RPBE run on Tl3NbSe4 (I-43m, #217), on the lattice of Tl3VSe4 finished: computed electronic band gap = 2.19 eV
GGA-PBEsol run on MgCd3S4 (R3m), +2.4% uniaxial strain along [0001], other dimensions held finished: computed electronic band gap = 1.25 eV
LDA+SOC run on Mo2S3Te (P3m1) finished: computed electronic band gap = 0.19 eV
HSE run on SnTiSi2O8 (Pmmm, #47) finished: computed electronic band gap = 3.00 eV
optB88-vdW run on WSSe (P-6m2) finished: computed electronic band gap = 0.66 eV [measured: WSSe (P3m1): optical gap 1.9 eV (film, 1 layer, 0 K, photoluminescence)]
PBE+D3 run on In2Ga2S3Se (P3m1), +1.5% biaxial strain in the (0001) plane finished: computed electronic band gap = 0.52 eV
GGA-PBEsol run on 3R-CuRhO2 finished: computed electronic band gap = 0.64 eV [measured: band gap 1.9 eV (3-layer polytype, powder, absorption edge in diffuse reflectance)]
HSE06@PBE run on Bi2GaInS6 (P-6m2, #187), +3% uniaxial strain along [0001] finished: computed electronic band gap = 1.06 eV
GGA-PBE run on H2NbBiO6 (R-3, #148) finished: computed electronic band gap = 1.08 eV
GGA-PBE run on HfTiC2 (C2/m, #12) finished: computed electronic band gap = 0.00 eV
GW (G0W0 from PBEsol) run on Mg2HfSiO6 (R3, #146) finished: computed electronic band gap = 6.95 eV
r²SCAN run on YAlN2 (R-3m, #166) finished: computed electronic band gap = 1.09 eV
PBE0 run on hexagonal-diamond Ge (P63/mmc), -1.6% biaxial strain in the (10-10) plane finished: computed electronic band gap = 0.44 eV
r²SCAN run on Ti4VN5 (R-3m, #166), +2.25% biaxial strain in the (11-20) plane, other dimensions held finished: computed electronic band gap = 0.00 eV
GW (G0W0 from PBE) run on HfTiO4 (I-4m2) finished: computed electronic band gap = 3.87 eV [measured: HfTiO4 (orthorhombic, Pbcn): optical gap 3.42 eV (film, as deposited, indirect allowed transition, XPS Hf:Ti 0.48:0.52, optical absorption)]
PBE+D3(BJ) run on AlB3N4 (Imm2, #44), at 2 GPa finished: computed electronic band gap = 2.00 eV